Within GW (G0W0 from PBE), MgZnSe2 [P-4m2] (+1% biaxial strain in the (100) plane) is found to have a calculated smallest direct gap of 2.647 eV.
Ge2SiN4 [Cc] (+2.4% biaxial strain in the (001) plane) was studied in HSE06@PBE, where its calculated smallest direct gap equals 3.652 eV.
ordered Mg0.5Zn0.5O [P3m1, no. 156] (+1% isotropic strain within the (0001) plane) was studied in HSE06@PBE, where its calculated smallest direct gap equals 3.695 eV. As measured, Mg0.5Zn0.5O (alloy, P63mc) has a band gap of 4.5 eV (film).
ordered In0.75Al0.25N [Cm, no. 8] (-0.75% isotropic strain within the (001) plane) was studied in r2SCAN meta-GGA, where its calculated smallest direct gap equals 0.755 eV.
Within HSE06@PBE, cubic rubidium hexabromostannate (pressure: 3 GPa) is found to have a calculated smallest direct gap of 1.819 eV.
Within DFT-LDA, bromine trifluoride (BrF3) [Cmc21, no. 36] is found to have a calculated smallest direct gap of 2.298 eV.
La2ScLuO6 [Pm] was studied in revPBE, where its calculated smallest direct gap equals 3.861 eV.
cubic perovskite strontium hafnate (pressure: 2 GPa) was studied in WC, where its calculated smallest direct gap equals 3.903 eV. When SrHfO3 (Pnma) is measured, the band gap is 6.1 eV (film, spectroscopic ellipsometry).
GaAl2PAs2 [P3m1] (+2% biaxial strain in the (0001) plane, other dimensions held) was studied in WC, where its calculated smallest direct gap equals 1.087 eV.
Within AM05, ordered NaTa0.5Nb0.5O3 [R3, no. 146] (-1% isotropic strain within the (0001) plane) is found to have a calculated smallest direct gap of 2.838 eV.
Within PBE0, cubic diamond (carbon) is found to have a calculated smallest direct gap of 7.743 eV. Experiment gives it a smallest direct gap of 7.4 eV (diamond, single crystal, 300 K, type IIa, optical).
rock-salt silver chloride [Fm-3m, no. 225] (fixed NaCl cell) was studied in HSE06@PBE, where its calculated smallest direct gap equals 4.009 eV. As measured, unstrained AgCl (Fm-3m) has a smallest direct gap of 5.1 eV (roughly, at an unstated temperature, from the absorption edge).
PbSnO3 [Amm2] was studied in HSE06 hybrid DFT, where its calculated smallest direct gap equals 3.542 eV. When PbSnO3 (Fd-3m) is measured, the band gap is 2.8 eV (powder, UV-vis diffuse reflectance).
YSc2Ga2N5 [Imm2] (-0.8% uniaxial strain along [001]) was studied in DFT-LDA, where its calculated smallest direct gap equals 0.938 eV.
Within GW (G0W0 from LDA), NaKSe [F-43m, no. 216] is found to have a calculated smallest direct gap of 3.383 eV.
Within HSEsol, ordered HfS1.75Se0.25 [Pm, no. 6] is found to have a calculated smallest direct gap of 1.437 eV.